- SrAs in #189: PET-OMAD-S (machine-learned potential) (remark: without LO-TO splitting) highest-frequency Γ mode without LO–TO splitting 224 cm^-1
- GaCaGeH in #156: GGA-PBEsol (remark: without LO-TO splitting) highest-frequency Γ mode without LO–TO splitting 1186 cm^-1
- zinc blende BN, +3% biaxial strain in the (110) plane: mBJ calculated energy gap 5.5 eV [measured: unstrained BN (cubic, F-43m): band gap 6.36 eV]
- α-Pt<sub>2</sub>Si, at 4 GPa: GGA-PBEsol in-plane ρλ product 17.28 10⁻¹⁶ Ω m², c-axis resistivity scaling figure of merit (ρ<sub>0λ</sub>) 6.122 10⁻¹⁶ Ω m²
- AlB2N3 in I-4m2, +0.5% biaxial strain in the (100) plane: GLLB-SC average electron effective mass 0.46 m_0
- NbHf<sub>3</sub>B<sub>8</sub> in #191: GGA-PBEsol electronic DOS in a window of about ±0.4 eV centered on the Fermi energy 0.172 states/eV per atom, Hill-averaged shear modulus G<sub>H</sub> 243.0 GPa, VRH Young's modulus 562.6 GPa, second-order elastic constant C<sub>11</sub> 618.4 GPa, second-order elastic constant C<sub>12</sub> 81.13 GPa, second-order elastic constant C<sub>13</sub> 155.8 GPa
- MoHfSi in #156: GGA-PBEsol (remark: without LO-TO splitting) highest-frequency Γ mode without LO–TO splitting 427 cm^-1
- RhAl in #166: DFT-LDA volume per atom 13 Å³/atom
- ScInN<sub>2</sub> in #156: GW (G0W0@PBE) calculated energy gap 2.2 eV
- HgMgS<sub>2</sub> in #115: PET-OMat-S (machine-learned potential) lowest optical-branch frequency at the BZ center (negative for an imaginary mode) 54.36 cm^-1
- 2H-Si, +2% biaxial strain in the (0001) plane: r²SCAN a-axis length 3.906 Å, lattice parameter c 6.299 Å, calculated density 2.241 g/cm3, ⟨d<sub>NN</sub>⟩ 2.375 Å, shortest Si nearest-neighbour distance 2.375 Å, longest center-to-vertex distance in the Si coordination polyhedron 2.385 Å [measured: unstrained Si (cubic, Fd-3m): density 2.33 g/cm³ (298 K); unstrained Si (δ-Si, α-La type, P63/mmc): a = 3.8, c = 6.28 Å (decompressed from β-Si)]
- rhombohedral TiBaO<sub>3</sub>, +1.5% uniaxial strain along [0001]: GW (G0W0@PBE) calculated energy gap 3.9 eV [measured: unstrained TiBaO3 (tetragonal, P4mm): band gap 3.3 eV]
- Ga<sub>3</sub>P<sub>2</sub>Sb in #44: GGA-PBEsol directionally averaged hole effective mass (harmonic mean) 0.129 m_0
- ZrO2 in P42/nmc, +1% uniaxial strain along [110]: DFT-LDA average electron effective mass 0.72 m_0
- CdMgS<sub>2</sub> in #156, +1.5% uniaxial strain along [0001]: PET-OMAD-S+D3(BJ) (machine-learned potential) volume per atom 23 Å³/atom
- CuAu-ordered Ga<sub>2</sub>PAs, -2% biaxial strain in the (001) plane: GFN1-xTB (tight binding) strain energy 6.182 meV per atom, half-trace of the in-plane stress tensor (compression negative) -2.157 GPa
- TiSiC<sub>2</sub> in #156, -2% uniaxial strain along [0001]: GGA-PBEsol volume per atom 11 Å³/atom
- VZrTiC<sub>2</sub> in #160: PET-OMat-S (machine-learned potential) formation energy -0.6 eV per atom
- Al<sub>2</sub>MgO<sub>4</sub> spinel, at 3 GPa: GLLB-SC calculated lowest direct bandgap 9.122 eV
- B2 AuLu, +3% biaxial strain in the (001) plane, other dimensions held: PBE+D3(BJ) (remark: without LO-TO splitting) highest-frequency Γ mode without LO–TO splitting 78 cm^-1
- rutile-type IrO<sub>2</sub>, -1.5% biaxial strain in the (100) plane: MACE-MPA-0 (machine-learned potential) volume per atom 11 Å³/atom [measured: unstrained IrO2 (P42/mnm): volume 10.68 Å³/atom (diffraction)]
- Ga<sub>2</sub>InP<sub>2</sub>As in #156: GGA-PBE directionally averaged hole effective mass (harmonic mean) 0.092 m_0
- GaInScN<sub>3</sub> in #156: GGA-PBEsol average electron effective mass 0.37 m_0
- ZnMgSe<sub>2</sub> in #166: HSEsol calculated energy gap 1.2 eV
- HfTaSi in Ima2: GGA-PBEsol electronic DOS in a window of about ±0.2 eV centered on the Fermi energy 0.528 states/eV per atom, Hill-averaged shear modulus G<sub>H</sub> 123.6 GPa, VRH Young's modulus 303.0 GPa, polarization-averaged intraband plasma energy 3.993 eV, orientation-averaged ρλ product 13.78 10⁻¹⁶ Ω m², VRH Poisson's ratio 0.226
- NiAl in P-6m2, on the lattice of TiAl: GGA-PBEsol ⟨d<sub>NN</sub>⟩ 2.834 Å, average distance from the Ni site to its 12 nearest neighbors 2.841 Å
- TaNbC2 in P-3m1: MACE-MPA-0 (machine-learned potential) second-order elastic constant C<sub>44</sub> 145.1 GPa, VRH Poisson's ratio 0.302, polycrystalline P-wave velocity 7.065 km s⁻¹, transverse sound velocity v<sub>t</sub> of the polycrystalline aggregate 3.760 km s⁻¹, θ<sub>D</sub>^el 549.7 K
- YNaS<sub>2</sub> in #166: DFT-LDA volume per atom 21 Å³/atom [measured: volume 22.49 Å³/atom (302 K, diffraction)]
- wurtzite ZnO in P63mc, +1.5% biaxial strain in the (0001) plane: r²SCAN calculated lowest direct bandgap 1.254 eV [measured: unstrained ZnO (P63mc): band gap 3.2 eV (300 K)]
- Al<sub>3</sub>NiRhRu in #99: PET-OMAD-S (machine-learned potential) Hill-averaged shear modulus G<sub>H</sub> 100.7 GPa, VRH Young's modulus 255.2 GPa, second-order elastic constant C<sub>11</sub> 284.4 GPa, second-order elastic constant C<sub>12</sub> 140.5 GPa, second-order elastic constant C<sub>13</sub> 117.2 GPa, second-order elastic constant C<sub>33</sub> 322.7 GPa
- zinc-blende GaSb in F-43m, at 1 GPa: PET-OMAD-S (machine-learned potential) bulk elastic modulus 53 GPa [measured: GaSb (F-43m) at ambient pressure: bulk modulus 56.4 GPa (at 298 K, from ultrasonic wave velocities)]
- hexagonal Na<sub>3</sub>P, +1% biaxial strain in the (0001) plane: PET-MAD-S 1.6 (machine-learned potential) volume per atom 23 Å³/atom [measured: unstrained Na3P (P63/mmc): volume 23.32 Å³/atom (165 K, diffraction)]